Calculated properties

* zinc-blende aluminum antimonide: PBE+D4 mean atomic volume 29 Å³ per atom [lab value: volume = 28.86 Å³/atom (diffraction)]
* InGa2AlO6 (R3): AM05 mean atomic volume 10 Å³ per atom
* K2MgZnF6 (Fm-3m): PBE mean atomic volume 14 Å³ per atom
* cadmium oxide (Fm-3m): PBEsol mean atomic volume 13 Å³ per atom [lab value: volume = 12.95 Å³/atom (diffraction)]
* SnTi3O8 (P3m1): PBEsol mean atomic volume 25 Å³ per atom
* GeSb2SeTe3 (R3m): LDA mean atomic volume 28 Å³ per atom
* silver nitrite (Imm2): LDA mean atomic volume 12 Å³ per atom [lab value: volume = 14.10 Å³/atom (diffraction)]
* CdZnW2O8 (P2): LDA mean atomic volume 11 Å³ per atom
* Mg3CdSnSiO8 (R3m): PBEsol mean atomic volume 11 Å³ per atom
* AlGa7As4Sb4 (Pm): PBEsol mean atomic volume 26 Å³ per atom
* ScInO3 (R3c): PBEsol mean atomic volume 12 Å³ per atom
* Mg5Au (R32): PBE mean atomic volume 20 Å³ per atom
* BeZn2S2Se (P3m1): PET-OMat-S (machine-learned potential) mean atomic volume 19 Å³ per atom
* Bi2SSeTe (R3m): PBE+D3(BJ) mean atomic volume 29 Å³ per atom
* zirconium titanate (Cmmm): PBE mean atomic volume 12 Å³ per atom
* TiSe (P63/mmc): PBEsol mean atomic volume 16 Å³ per atom [lab value: volume = 17.06 Å³/atom (diffraction)]